Si$_{3}$N$_{4}$, (0001) surface slab, ~7 Å thick, outermost N replaced by As by HSE06@PBE => theoretical smallest direct gap 2.103 eV
orthorhombic Sn$_{2}$S$_{3}$Te (010) surface [Imm2], 8.0 Å thick by PBE => theoretical smallest direct gap 0.533 eV
rhombohedral BiSbSTe$_{2}$ [R3m], freestanding sheet, 1-layer-thick film by PBEsol+D3(BJ) => theoretical smallest direct gap 1.112 eV
orthorhombic Al$_{5}$P$_{3}$As$_{2}$ [Imm2] by HSE06@PBE => theoretical smallest direct gap 1.998 eV
NaZnSb, (100) film, about 9 Å thick, with Sn for the outermost Zn by PBEsol => theoretical smallest direct gap 0.356 eV
baddeleyite-type NbNO by PBEsol => theoretical smallest direct gap 1.696 eV; vs observed: NbNO (P21/c): band gap 2.1 eV (film)
orthorhombic Ge$_{2}$N$_{2}$O [Cmc2$_{1}$] by PBE+D3 => theoretical smallest direct gap 2.896 eV
SnTiS$_{4}$, (110) surface slab, film thickness ~8 Å, plane indexed on the ordered lattice, Te replacing the outermost S atoms by HSE06 => theoretical smallest direct gap 0.772 eV
BaGeO3 [P212121] by PBE0@PBE (remark: doubtful: the k-mesh, or the interpolation on it, may be too coarse) => theoretical smallest direct gap 6.289 eV
Li2AgCl3 [Immm], (010) surface, 7.9 Å film by PW91 => theoretical smallest direct gap 3.192 eV
monoclinic Al1 Cl3 [C2/m, #12], two-dimensional structure, 2L by HSE06 => theoretical smallest direct gap 6.842 eV
MgCdSSe [R3m], (11-20) surface, 8.3 Å film by PBE+D4 => theoretical smallest direct gap 2.253 eV
monoclinic KO$_{3}$Cl [P2$_{1}$/m] by LDA => theoretical smallest direct gap 5.131 eV; vs observed: band gap 8.0 eV (reflection and photoemission yield spectra)
monoclinic PtHfS$_{2}$Se$_{2}$ [Pm], freestanding sheet, 1-layer-thick film by r2SCAN => theoretical smallest direct gap 1.203 eV
hexagonal InS [P6$_{3}$/mmc] by PBE0@PBE (remark: doubtful: the k-mesh, or the interpolation on it, may be too coarse) => theoretical smallest direct gap 2.216 eV; vs observed: InS (β, orthorhombic): smallest direct gap 2.58 eV
monoclinic Sn$_{3}$S$_{2}$Se$_{4}$ [Cm], freestanding sheet, 2L by HSEsol => theoretical smallest direct gap 1.326 eV
theta-Al$_{2}$O$_{3}$ (100) surface, 5.8 Å thick by r2SCAN => theoretical smallest direct gap 5.212 eV; vs observed: bulk Al2O3 (α, R-3c): band gap 8.7 eV (single crystal)
rhombohedral AlInPAs [R3m] by HSE06 => theoretical smallest direct gap 1.387 eV
monoclinic GaAgBr$_{4}$ [C2/m] by LDA => theoretical smallest direct gap 1.021 eV
KNaTe [Pnma] by rev-vdW-DF2 => theoretical smallest direct gap 1.954 eV
fluorite-type BaCl$_{2}$ (111) surface, 17.1 Å thick by PBEsol => theoretical smallest direct gap 5.573 eV
InGa2P3 [I-4m2], (100) surface, 5.9 Å film by HSE06@PBE => theoretical smallest direct gap 1.482 eV
rhombohedral Bi$_{2}$Te$_{2}$S [R$\bar{3}$m], freestanding sheet, 3L by HSE06@PBE => theoretical smallest direct gap 0.697 eV; vs observed: bulk Bi2Te2S (R-3m): band gap 0.22 eV (polycrystal, from the Seebeck coefficient against temperature)
Hg2SeTe [P3m1], (11-20) surface, 6.9 Å film by HSE06 => theoretical smallest direct gap 1.633 eV
trigonal YF$_{3}$ (10$\bar{1}$0) surface [P$\bar{3}$m1], 17.0 Å thick by PBE0@PBE => theoretical smallest direct gap 10.23 eV
BiPO4 [Cmcm], (001) surface, 10.8 Å film by r2SCAN => theoretical smallest direct gap 4.435 eV
low cristobalite (SiO$_{2}$), (001) facet, 5.3 Å thick by HSE06@PBE => theoretical smallest direct gap 5.322 eV; vs observed: bulk SiO2 (P42/mnm): optical gap 8.75 eV (single crystal, 290 K, optical absorption threshold)
monoclinic Ge$_{2}$BiSbTe$_{5}$ (010) surface [Cm], 12.3 Å thick by PBE => theoretical smallest direct gap 0.700 eV
MgSiO$_{3}$, (100) surface slab, ~10 Å thick, indexed on the ordered crystal's axes by vdW-DF2 => theoretical smallest direct gap 3.204 eV
NaSnN [P63mc], (11-20) surface, 6.6 Å film by HSE06@PBE => theoretical smallest direct gap 1.375 eV
monoclinic Ga$_{3}$Se$_{2}$S [Cm] by HSE06@PBE => theoretical smallest direct gap 1.762 eV
hexagonal GaInSSe [P6$_{3}$mc] by HSE06@PBE => theoretical smallest direct gap 1.624 eV